- tetragonal Ti8N5 (space group P-4m2, No. 115), V_{Ti}⁰ (site 3 of 4), Ti-rich environment, 26 atoms per supercell: PBEsol formation enthalpy 4.6 eV
- Li3AlGa2S3Se3 (space group Cm), (010) surface, 5.5 Å film: HSE06@PBE ionisation energy 5.7 eV
- monoclinic Hf3TiSSe7 (space group Cm, No. 8), isolated sheet, N = 2 layers: PBE+D3(BJ) calculated energy band gap 0.3 eV
- half-Heusler LiCdAs (space group F-43m, No. 216): PBEsol+D3(BJ) calculated energy band gap 0.0 eV
- trigonal Sn2SiGe3 (space group P3m1, No. 156): PBEsol near-Fermi-level density of states (DOS, window half-width ≈ 0.4 eV) 0.091 states/eV per atom
- 2H-WS2 (space group P63/mmc), sheet, 3 layers: HSE06@PBE calculated lowest direct band-gap energy E_dir 2.357 eV; vs observed: WS2 (P63/mmc): smallest direct gap = 1.97 eV (roughly, as the A exciton's energy, at an unstated temperature, by spectroscopic ellipsometry, on exfoliated multilayer flakes)
- cubic Cr2VO4 (space group Fd-3m, No. 227), Vac_{V}⁰, 28-atom supercell, elemental reference states: PBE (remark: doubtful: it includes the strain energy of another functional's geometry) formation enthalpy 0.0 eV
- PbSnSSe (space group R3m), (11-20) surface, 8.4 Å film: revTPSS (remark: doubtful: it includes the strain energy of another functional's geometry) surface energy σ 0.3 J/m²